Calculated properties

Formula & Space group & Case & observed & Functional & Volume [Å³ per atom] \\
\hline
orthorhombic Mg₂Ca₂AsS₂Cl & Imm2 & - & - & PET-MAD-S 1.6 (machine-learned potential) & 21.8 \\
rhombohedral HgCd₂Mg₂Te₅ & R3m & - & - & DFT (PBEsol) & 33.9 \\
cubic Pd₇Ir & Fm3̄m & - & - & DFT (r2SCAN) & 14.8 \\
tetragonal NiCrV₄ & P4/mmm & - & - & PET-OMat-S (machine-learned potential) & 12.7 \\
Nb3Mo2Rh & P4/mmm & - & - & DFT (r2SCAN) & 16.5 \\
orthorhombic ZrSrSi₂O₇ & Cmcm & - & ZrSrSi2O7 (P21/c): volume 13.28 Å³/atom (295 K, diffraction) & r2SCAN+D3(BJ) & 12.9 \\
tetragonal Ir₆SiGe & I4̄2m & [001] axis strained uniaxially by +1.5% & - & r2SCAN+SOC & 14.1 \\
Li2AcAlTe3S & Cm & - & - & MACE-MPA-0 (machine-learned potential) & 28.3 \\
tetragonal Zn₃CdS₄ & P4̄m2 & - & - & DFT (LDA) & 19.8 \\
tetragonal ZnPt₃V₂ & P4/mmm & - & - & hybrid DFT (HSE06) & 14.0 \\
FeGa2Si & P63/mmc & -1.2% biaxial strain in the (0001) plane & - & r2SCAN+rVV10+SOC & 13.1 \\
NiAgIn & Imma & - & - & r2SCAN+rVV10 & 18.1 \\
rhombohedral Pb₃HgSTe₃ & R3m & - & - & DFT (PBEsol) & 39.2 \\
monoclinic Sb₄Se₄TeS & P2/m & -0.5% isotropic strain within the (001) plane & - & MACE-MPA-0+D3(BJ) (machine-learned potential) & 26.5 \\
tetragonal ZnCs₂Cl₄ & I4/mmm & - & - & PET-OMat-S (machine-learned potential) & 32.6 \\
tetragonal SnCuPd₂ & P4/mmm & - & - & r2SCAN-L & 15.7 \\
rock-salt ZrC & - & -1.5% isotropic strain within the (110) plane & unstrained ZrC (Fm-3m): volume 12.98 Å³/atom (298 K, diffraction) & DFT (r2SCAN) & 12.8 \\
tetragonal TiScSi & P4/nmm & - & - & optB86b-vdW & 17.8 \\
monoclinic Pt₅Nb & P2/m & - & - & DFT (r2SCAN) & 15.6 \\
tetragonal AgPt₃ & I4/mmm & - & AgPt3 (Pm-3m): volume 14.83 Å³/atom (diffraction) & DFT (r2SCAN) & 15.6 \\
BePbN2 & I-42d & - & - & hybrid DFT (HSE06) & 11.7 \\
β-CuPd & - & - & volume 13.34 Å³/atom (diffraction) & TM & 13.0 \\
Be3ZnS3Se & R3m & - & - & DFT (r2SCAN) & 16.4 \\
orthorhombic Al₆CdZn₂W₃ & Fmmm & - & - & vdW-DF3-opt2 & 15.2 \\
trigonal Al₂CaSi₂O₈ & P3̄ & - & Al2CaSi2O8 (P-1): volume 12.87 Å³/atom (diffraction) & rigid-ion Morse (force field) & 12.4 \\
hexagonal GaAu & P6₃/mmc & - & GaAu (Pnma): volume 17.14 Å³/atom (diffraction) & DFT (r2SCAN) & 18.7 \\
Sn2ZnO3 & C2/m & - & - & hybrid DFT (HSE06) & 17.0 \\
monoclinic Al₄CuIr & C2/m & - & - & DFT (PBEsol) & 14.0 \\
tetragonal NbTiSi₂As₂ & P4mm & - & - & hybrid DFT (HSE06) & 15.7 \\
tetragonal NbZrGe₂Sb₂ & P4mm & -2% isotropic strain within the (001) plane & - & DFT (LDA) & 18.8 \\
tetragonal Al₅P₂As₃ & I4̄m2 & -2% isotropic strain within the (110) plane & - & DFT (r2SCAN) & 21.4 \\
Ti2Rh2Co3Ni & Fmmm & +2.4% uniaxial strain along [001] & - & DFT (r2SCAN) & 12.3 \\